Calculated properties

crystal, space group, case, measured, theory, remark, result
AlCu2GaO4, No. 164, 1/1 SL, "CuAl0.5Ga0.5O2 (alloy, R-3m): band gap 2.84 eV (optical absorption)", PBE0, -, theoretical E_gap 3.6 eV
CsBaSb, P63/mmc, -, -, HSEsol, -, volume per atom 40 Å³/atom
HfNi4Si4Zr, No. 65, 1/1 SL, -, PBEsol+DMFT, -, theoretical E_gap 0.0 eV
ordered Ta0.5Nb0.5Co3, No. 123, 2/2 SL, -, PBEsol, -, volume per atom 12 Å³/atom
Zr2Ta2Pt4SiGe3, Pm, 1 + 1 superlattice, -, r²SCAN, -, E_form -0.8 eV/atom
Ag2AuS2, No. 139, -, -, MS0, -, theoretical E_gap 0.0 eV
HfIn3, No. 139, -, -, r²SCAN, -, volume per atom 22 Å³/atom
AlGa2Ni2, No. 164, -, -, r2SCAN+rVV10, -, volume per atom 13 Å³/atom
RbCuC2, P42/mmc, -, -, mBJ, doubtful, direction-averaged hole mass mh (harmonic mean) 1.325 m0
CuGaHf, No. 194, -, -, r²SCAN, -, volume per atom 16 Å³/atom
B2 Mo0.5W0.5, -, 1/1 SL, -, PET-OMAD-S (machine-learned potential), -, volume per atom 16 Å³/atom
6R-S2Ta, -, -, -, r2SCAN+rVV10, -, average DOS within approximately ±0.4 eV of the Fermi level 0.504 states/eV per atom
K2SSeTl2, No. 26, 1/1 SL, -, PET-OMat-S (machine-learned potential), -, bulk modulus B0 13 GPa
F2OTa, No. 123, -, -, r²SCAN, -, theoretical E_gap 0.0 eV
Br3Cl3HfTi, No. 157, 3/3 SL, -, rev-vdW-DF2, doubtful, E_form -1.7 eV/atom
AuIn2, No. 194, -, AuIn2 (Fm-3m): volume 22.91 Å³/atom (diffraction), HSE06, -, volume per atom 23 Å³/atom
CuLiO2Sr, No. 115, 2/2 SL, -, HSE06, -, volume per atom 14 Å³/atom
CdNiSn2N4, I-4, 1 + 1 superlattice, -, WC, -, magnetic moment per atom 0.3 μ_B/atom
Si2V, No. 139, -, -, LAK, -, average DOS within approximately ±0.4 eV of the Fermi level 0.381 states/eV per atom
GeTiZr, No. 129, -, -, r²SCAN, -, E_form -0.8 eV/atom
ordered GaAs0.5P0.5, No. 29, 2/2 SL, "GaAs0.5P0.5 (alloy, F-43m): band gap 2.05 eV", HSE06, -, theoretical E_gap 1.7 eV
BaCaPb, Pnma, -, -, PBEsol, -, volume per atom 37 Å³/atom
Cu3MnNi2Pd2, No. 123, 2/2 SL, -, PBEsol, not the ground state, crystallographic density Dx 9.870 g/cm3; average nearest-neighbour interatomic distance 2.520 Å; unit-cell parameter a 3.767 Å; c-axis lattice parameter 13.66 Å; average nearest-neighbor distance around Pd (CN = 8) 2.632 Å; average nearest-neighbor distance around Ni (CN = 8) 2.455 Å
CLaSi2V2, No. 123, -, -, WC, -, average DOS within approximately ±0.4 eV of the Fermi level 0.662 states/eV per atom
PtIn2, Fm-3m, -, -, r²SCAN, -, polycrystalline Poisson's ratio ν (Hill average) 0.366; isotropic aggregate VP 3.726 km/s; vt (polycrystal) 1.712 km/s; ΘD (elastic) 205.2 K
IrRhTi, No. 10, 1/1 SL, -, PBEsol, -, average DOS within approximately ±0.4 eV of the Fermi level 0.685 states/eV per atom; Voigt–Reuss–Hill shear modulus 134.8 GPa; E_Hill 345.8 GPa; polycrystalline Poisson's ratio ν (Hill average) 0.282; isotropic aggregate VP 5.759 km/s; vt (polycrystal) 3.172 km/s
HfTiCl6, P-31m, -, -, HSE06+D3(BJ), doubtful, magnetic moment per atom 0.0 μ_B/atom
Co2CuFe2Ga2Ni, No. 115, -, -, MGGAC, -, magnetic moment per atom 1.1 μ_B/atom
AlOTi2, No. 194, -, -, BEEF-vdW, -, average DOS within approximately ±0.4 eV of the Fermi level 0.623 states/eV per atom
Ag2Se2SiTe, No. 36, -, -, LAK, doubtful, direction-averaged hole mass mh (harmonic mean) 0.633 m0
ordered Sn0.5Ge0.5Te, -, 2D form, -, HSE06, doubtful, IP 5.1 eV
TaNbN2, Pbcm, 2 + 2 superlattice, -, RPA@r2SCAN, -, E_form -1.2 eV/atom